[PBEsol] orthorhombic Fe5Ge2 in Ibam: longest distance from Fe to its first shell of neighbours = 2.852 Å
[MACE-MPA-0+D3(BJ) (machine-learned potential)] NaTlHg2Sb2 in P-3m1: bulk modulus = 29 GPa
[r2SCAN+D3(BJ)] Lu2S3 in R-3m, on the lattice of Sc2S3: calculated band gap = 2.02 eV; vs experiment: unstrained Lu2S3 (R-3c): band gap 3.2 eV
[r²SCAN] rhombohedral ZnHgS2 in R3m: electron effective mass = 0.10 electron masses
[AM05] orthorhombic PdPt4Fe5 in Pmmm, under 12 GPa pressure: magnetic moment = 1.59 μB per atom
[PBEsol] Sr2Ca2Sb2S in I4/mmm, +6.75% shear strain between [001] and [110]: hole mass (harmonic mean over directions) = 0.296 m_e, energy relative to the unstrained cell = 8.539 meV/atom, shear stress = 1.268 GPa
[HSE06] monoclinic Nb13CuO33 in C2/m, under biaxial strain of +4.5% in the (100) plane: calculated smallest direct gap = 2.518 eV, energy relative to the unstrained cell = 45.91 meV/atom, mean in-plane stress, positive in tension = 10.44 GPa
[HSE06] tetragonal Al4Cr in I4/m (remark: without LO-TO splitting): highest zone-center phonon = 413 cm⁻¹